Calculated properties

According to GGA-PBE, orthorhombic Ba$_{2}$Mn$_{3}$Ir intermetallic in Ama2 has a largest local spin magnetic moment μ$_{spin}$ of 3.730 Bohr magnetons.
At the GGA-PBE level, NbCo2Ni in Pmm2 (remark: doubtful) shows a largest local spin magnetic moment μ$_{spin}$ of 1.482 Bohr magnetons.
At the GGA-PBEsol level, orthorhombic CoGeMgO$_{4}$ in Imma (biaxially strained by +1% in the (010) plane) shows a largest local spin magnetic moment μ$_{spin}$ of 2.317 Bohr magnetons, an energy difference ΔE with respect to the unstrained lattice of 1.844 meV atom⁻¹ and a mean in-plane stress σ$_{∥}$ (positive = tensile) of 2.904 GPa.
According to PBE+U, tetragonal tantalum vanadium oxide TaV$_{2}$O$_{6}$ in P4$_{2}$nm has a largest local spin magnetic moment μ$_{spin}$ of 1.860 Bohr magnetons.
At the GGA-PBE level, orthorhombic tungsten cobalt boride W$_{3}$CoB$_{3}$ in Cmcm shows a largest local spin magnetic moment μ$_{spin}$ of 0.000 Bohr magnetons.
At the GGA-PBE level, a two-dimensional (2D) nanosheet of SeTeV shows a largest local spin magnetic moment μ$_{spin}$ of 0.971 Bohr magnetons.
At the HSE03 level, hexagonal BrPRu in P-6m2 (under 1.5 GPa) shows a largest local spin magnetic moment μ$_{spin}$ of 3.015 Bohr magnetons.
According to rev-vdW-DF2, NiPS3 in C2/m has a largest local spin magnetic moment μ$_{spin}$ of 1.036 Bohr magnetons. In experiments on it, the ordered moment is 1.05 μB (monoclinic layered honeycomb, for Ni, quoted from earlier experiment).
According to revTPSS, orthorhombic chromium(II) chloride (CrCl$_{2}$) in Pnn2 has a largest local spin magnetic moment μ$_{spin}$ of 3.549 Bohr magnetons. As measured, CrCl2 (Pnnm) has an ordered moment of 3.68 μB (for Cr, 4.2 K).
According to r²SCAN, monoclinic GeO$_{5}$TlV in C2/c has a largest local spin magnetic moment μ$_{spin}$ of 1.040 Bohr magnetons.
According to GGA-PBE, orthorhombic titanium chromium germanide Ti$_{4}$Cr$_{2}$Ge$_{5}$ in Ibam has a largest local spin magnetic moment μ$_{spin}$ of 0.610 Bohr magnetons.
According to r²SCAN, monoclinic lithium chromium sulfide LiCrS$_{2}$ in C2/m (biaxially strained by +0.8% in the (001) plane) has a largest local spin magnetic moment μ$_{spin}$ of 2.881 Bohr magnetons. When unstrained LiCrS2 (P-3m1) is measured, the ordered moment is 2.26 μB (for Cr, powder neutron diffraction).